CuPt-ordered AsGa$_2$P / LDA / calculated band gap 0.92 eV [measured: GaP0.5As0.5 (alloy, F-43m): band gap 2.05 eV]
ruthenium germanide (RuGe) [#221], +2.4% strain along the [001] axis, no transverse cell relaxation / PBEsol / calculated band gap 0.00 eV [measured: unstrained RuGe (B20 cubic, P213): band gap 0.15 eV (ceramic, electrical resistivity)]
gallium aluminum antimonide (Ga$_2$AlSb$_3$) [#119] / GW (G₀W₀@PBE) / calculated band gap 0.77 eV
cesium tungsten oxide (CsW$_2$O$_6$) [#227], under biaxial strain of +2% in the (001) plane, other dimensions fixed / PBE / calculated band gap 0.00 eV
hafnium tungsten nitride (Hf$_2$W$_2$N$_5$) [#12] / optB88-vdW / calculated band gap 0.00 eV
O$_2$SSeSr$_2$ [#9], +2% (001) biaxial strain / HSE06@PBE / calculated band gap 2.48 eV
AlAs$_2$B [#51] / PBE / calculated band gap 0.00 eV
PtRhNiAl$_3$ intermetallic [#156] / WC / calculated band gap 0.00 eV
tantalum niobium vanadium oxide (TaNbV$_2$O$_{10}$) [#6], +1.2% (100) biaxial strain / HSE06 / calculated band gap 3.06 eV
α-cristobalite silicon(IV) oxide, under biaxial strain of +1.5% in the (001) plane, other dimensions fixed / HSE03 / calculated band gap 7.02 eV [measured: unstrained SiO2 (hexagonal, P3121): band gap 8.9 eV (direct)]
SnGe3C4 [C2/m] / PBE0+D3(BJ)-ATM / calculated band gap 1.48 eV
tungsten molybdenum telluride (WMoTe$_4$) [#156] / HSE06@PBE / calculated band gap 1.14 eV
Zr$_2$TlC (zirconium thallium carbide) [#194] / revTPSS / calculated band gap 0.00 eV
PtSi (platinum monosilicide) [#221] / revTPSS / calculated band gap 0.00 eV [measured: PtSi (B31, Pnma): band gap 0 eV (a metal, no gap)]
gamma-copper monobromide [#216] / PBE0 / calculated band gap 2.89 eV [measured: band gap 3.07 eV (zinc blende, 0 K, direct)]
S$_3$SeW$_2$ [#187] / PBE+D3(BJ) / calculated band gap 0.90 eV
2H-SSeW [#186] / r2SCAN / calculated band gap 0.92 eV [measured: SSeW (P3m1): optical gap 1.84 eV (film, 1 layer, photoluminescence band centre)]
MoSSe [#187] / r2SCAN / calculated band gap 0.71 eV [measured: MoSSe (P3m1): optical gap 1.78 eV (film, 1 layer, 0 K, photoluminescence of the neutral exciton)]
Ba2ZrSnO6 [P4/mmm], on the lattice of Ba2TiSnO6 / PBEsol / calculated band gap 3.46 eV [measured: unstrained BaZr0.5Sn0.5O3 (alloy, Pm-3m): band gap 4.2 eV (UV-vis diffuse reflectance at room temperature)]
magnesium zinc oxide (MgZnO$_2$) [#123], -2.25% (100) biaxial strain / GW (G₀W₀@PBE) / calculated band gap 3.20 eV [measured: Mg0.5Zn0.5O (alloy): band gap 4.5 eV (film, metastable solid solution)]
α-GaPO4 [P3121], +1% biaxial strain in the (0001) plane / HSE06@PBE / calculated band gap 6.26 eV [measured: unstrained GaPO4 (P3121): band gap 7.1 eV]
cuprite (dicopper oxide), +3% strain along the [111] axis, no transverse cell relaxation / PBEsol+D3 / calculated band gap 0.46 eV [measured: unstrained Cu2O (Pn-3m): band gap 2.17 eV (yellow exciton series)]
As$_3$In$_6$PSb$_2$ [#156] / PBE / calculated band gap 0.00 eV
cubic perovskite rubidium trifluorozincate, -1% (110) biaxial strain / GW (G₀W₀@LDA) / calculated band gap 7.63 eV